DFT results

Q: What does DFT (PBEsol) give for a neutral Ge-on-Si antisite defect (Ge_Si) (next to 1 Ge, 3 Mo, 4 Si and 2 W) in W2MoGe2Si4 [Fmm2] (27 atoms per supercell)?
A: The mean density of states in a window of roughly ±0.4 eV centred on EF is 0.173 states/eV per atom.

Q: What does DFT-LDA give for W substituting for Cr (W_Cr) in CrFeAl2 [P4/mmm] (1 in every 8 substituted) (remark: doubtful)?
A: The total spin magnetic moment of the cell is 1.095 μB.

Task: estimate the r2SCAN meta-GGA result for Sc substituting for Ti in Li5TiNAs2 [P4/mmm] (1 in 4).
Answer: mean density of states in a window of roughly ±0.4 eV centred on EF 0.188 states/eV per atom

Q: What does HSE06@PBE give for a (11-20)-oriented surface of gallium sesquisulfide (Ga2S3) [R-3] (9.3 Å thick film) (remark: doubtful: the cells may differ in a second way, such as a distortion that only some of them made, so their differences needn't come from the stated change)?
A: The calculated Eg (direct) is 2.002 eV.
In experiments on bulk Ga2S3 (Cc), the band gap is 3.4 eV.

Task: estimate the DFT (PBEsol) result for the (001) surface of rock-salt SnSe [Fm-3m] (17.8 Å film).
Answer: surface energy per unit area 0.2 J m-2

Task: estimate the DFT (PBEsol) result for Si5C3Sn2 [Cm].
Answer: mean atomic volume 16 Å³/atom

Task: estimate the MACE-MPA-0 (machine-learned potential) result for the (010) surface of HfWO4 [Cmmm] (3.5 Å film).
Answer: surface energy per unit area 1.4 J m-2

Q: What does DFT (PBEsol) give for a (10-10)-oriented surface of palladium silicide (Pd2Si) [P-62m] (5.6 Å thick film)?
A: The average nearest-neighbour interatomic distance is 2.390 angstrom, the geometric slab thickness excluding atomic radii is 4.133 angstrom and the shortest nearest-neighbor distance is 2.379 angstrom.

Task: estimate the DFT (PBEsol) result for AgCu2Sn(100) surface [Pmmn] (8.8 Å thick film).
Answer: calculated Eg 0.0 eV

Q: What does DFT (PBEsol) give for the (100) surface of TaWO4 [Cmmm] (7.0 Å film)?
A: The average nearest-neighbour interatomic distance is 1.957 angstrom, the geometric slab thickness excluding atomic radii is 6.853 angstrom and the shortest nearest-neighbor distance is 1.895 angstrom.

Task: estimate the vdW-DF-cx result for Sb substituting for S (Sb_S) in cubic cadmium(II) sulfide [F-43m] (1 in every 16 substituted).
Answer: calculated width of the largest electronic gap close to EF 0.569 eV and calculated E_LUMO − E_HOMO 0.000 eV
As measured, undoped CdS (sphalerite, F-43m) has a band gap of 2.42 eV (298 K).

Task: estimate the PET-OMat-S (machine-learned potential) result for diiron boride (Fe2B) [I4/mcm].
Answer: mean atomic volume 9 Å³/atom
Experimentally, it has a volume of 9.24 Å³/atom (diffraction).

Task: estimate the DFT (PBEsol) result for Zn substituting for Al (site 2 of 2) in ScInAl2O6 [R3] (1 in 8).
Answer: total spin magnetic moment of the cell 0.999 μB and highest spin magnetic moment among all atomic sites 0.103 μB

Q: What does PET-MAD-S 1.6 (machine-learned potential) give for CsCl-type HfRu(110) surface (4.5 Å thick film)?
A: The surface energy per unit area is 2.5 J m-2.

Q: What does PBE+D3(BJ) give for P substituting for C (P_C) in Ti2CO2 [I-4m2] (1 in every 5 substituted)?
A: The ΔE_sub is -1.4 eV.

Task: estimate the r2SCAN meta-GGA result for CaY2Te2Se2 [P2/m].
Answer: mean atomic volume 32 Å³/atom

Q: What does r2SCAN meta-GGA give for the (100) surface of HfZrC [Pmn21] (5.0 Å film) (remark: doubtful: it includes the strain energy of another functional's geometry)?
A: The surface energy per unit area is 2.7 J m-2.

Q: What does LAK give for Pb substituting for Sb (site 2 of 2) in a sheet of Bi2Sb2SeSTe4 (1 in 4) (remark: doubtful)?
A: The work function φ is 6.2 eV.

Task: estimate the DFT (PBE) result for Hg substituting for Ga (Hg_Ga) in ScGaO3 [R3c] (1 in every 8 substituted).
Answer: total spin magnetic moment of the cell 1 μB and highest spin magnetic moment among all atomic sites 0.111 μB

Task: estimate the MACE-MPA-0+D3(BJ) (machine-learned potential) result for the neutral Sn self-interstitial (Sn_i) in SnPt2S3Se3 [P3m1] (36-atom cell, chemical potentials of the pure elements).
Answer: E_form 0.4 eV

Q: What does DFT (PBE) give for a (100)-oriented surface of manganese phosphide (MnP) [Pnma] (10.3 Å thick film)?
A: The mean density of states in a window of roughly ±0.2 eV centred on EF is 0.627 states/eV per atom, the spin polarization P close to the Fermi level is -14.19 % and the highest spin magnetic moment among all atomic sites is 2.598 μB.

Q: What does r2SCAN meta-GGA give for ThAu [Cmcm]?
A: The a-axis lattice constant is 3.849 angstrom, the b-axis lattice constant is 11.80 angstrom and the c-axis lattice parameter is 4.594 angstrom.

Q: What does PBE0@PBE give for In3Al2GaP3As3(010) surface [Cm] (18.4 Å thick film)?
A: The calculated Eg is 2.3 eV.

Task: estimate the DFT-LDA result for tetragonal rutile vanadium dioxide(001) surface (6.8 Å thick film).
Answer: mean density of states in a window of roughly ±0.2 eV centred on EF 0.662 states/eV per atom